formula	symmetry	case	theory	remark	result	measured
AlBN2	C2/m	-	LAK	doubtful: it includes the strain energy of another functional's geometry	formation energy from the elements -0.95 eV/atom	-
wurtzite zinc telluride	P6_3mc	-1.5% (0001) biaxial strain	PET-MAD-S 1.6 (machine-learned potential)	-	V/N 27.9 Å³/atom	unstrained ZnTe (P63mc): volume 27.59 Å³/atom (diffraction)
ordered ZnSe0.5Te0.5	P3m1	-	revPBE	-	V/N 27.2 Å³/atom	-
tungsten trisulfide (WS3)	P6/mmm	-	r²SCAN	doubtful: it includes the strain energy of another functional's geometry	formation energy from the elements -0.09 eV/atom	-
AlInNSb	R3m	-	PET-MAD-S 1.6 (machine-learned potential)	without LO-TO splitting	highest-frequency Γ mode without LO–TO splitting 683 cm⁻¹	-
vanadium disilicide (VSi2)	I4/mmm	-	SevenNet-0 (machine-learned potential)	-	V/N 12.8 Å³/atom	VSi2 (P6422): volume 12.82 Å³/atom (diffraction)
Al10Ni3Rh2	P4/mmm	+4.5% (001) biaxial strain	GGA-PBEsol	-	min. optical phonon freq. at Γ (imag. as negative) 56.42 cm⁻¹	-
beta-GaNi	-	-	GGA-PBE	-	DOS within ~0.2 eV of EF 0.452 states/eV per atom; average electron speed at the Fermi level 7.024 10⁵ m/s	-
ordered Ge0.4Si0.6	C2/m	+2.4% (001) biaxial strain	HSE06	-	computed VBM–CBM gap 0.72 eV	-
MnPTe3	C2	-	r²SCAN0	-	magnetic moment per atom 0.01 Bohr magnetons per atom	-
ordered Sn0.5Ge0.5S	R3m	-	GGA-PBE	-	formation energy from the elements -0.30 eV/atom	-
MnHfSr2O6	P4/mmm	external pressure of 10 GPa	GGA-PBEsol	not the ground state	a-axis lattice constant 3.920 Å; lattice constant c 7.669 Å; mass per unit volume 7.111 g/cm3; average distance from each atom to its closest neighbor 2.054 Å; minimum first-shell coordination distance d_min of Mn 1.807 Å; distance from Mn to its farthest first-shell neighbor 1.960 Å	-
Sn2HfSr3O9	P4/mmm	-	GGA-PBE	-	computed smallest direct gap 2.048 eV	-
WC-type niobium nitride	-	uniaxially strained by +2% along [1-100]	GGA-PBE	-	DOS within ~0.2 eV of EF 0.114 states/eV per atom; E_strained − E_unstrained 6.513 meV/atom; applied uniaxial stress (σ > 0 for tension) 9.573 GPa	-
As2O2Te	R3m	-	rev-vdW-DF2	doubtful: the gap is so narrow that the bands may be inverted	CBM effective mass 0.24 m₀	-
tetragonal SrTiO3	I4/mcm	-	GGA-PBE	-	V/N 12.2 Å³/atom	volume 11.84 Å³/atom (diffraction)
ordered PtGe0.5Si0.5	P2_1/m	+0.5% (001) biaxial strain	r²SCAN	-	DOS within ~0.2 eV of EF 0.228 states/eV per atom	-
chromium niobate (CrNbO4)	Cmmm	lattice parameters set to VNbO4 values	GGA-PBE	-	DOS within ~0.2 eV of EF 0.191 states/eV per atom; degree of spin polarisation around EF 86.40 %; max. atomic spin moment ms 2.316 μB	-
WBaO3	Pm-3m	-	LDA	-	bulk modulus B 228 GPa	-
ordered Ga0.5Al0.5	R-3m	biaxially strained by -3% in the (0001) plane, cell otherwise fixed	PET-OMAD-S (machine-learned potential)	without LO-TO splitting	highest-frequency Γ mode without LO–TO splitting 271 cm⁻¹	-
ordered AlAs0.8Sb0.2	R3m	uniaxially strained by -0.8% along [0001]	GGA-PBEsol	-	CBM effective mass 0.32 m₀	-
hexaiododisilane (SiI3)	C2/m	lattice parameters set to SiBr3 values	r²SCAN+D3(BJ)	without LO-TO splitting	highest-frequency Γ mode without LO–TO splitting 528 cm⁻¹	-
CuCl	-	sheet	HSE06	-	valence band maximum below the vacuum level 6.70 eV	-
PbSnTe2	P4/mmm	-	vdW-DF-cx	doubtful: the gap is so narrow that the bands may be crossed or inverted	computed smallest direct gap 0.115 eV	-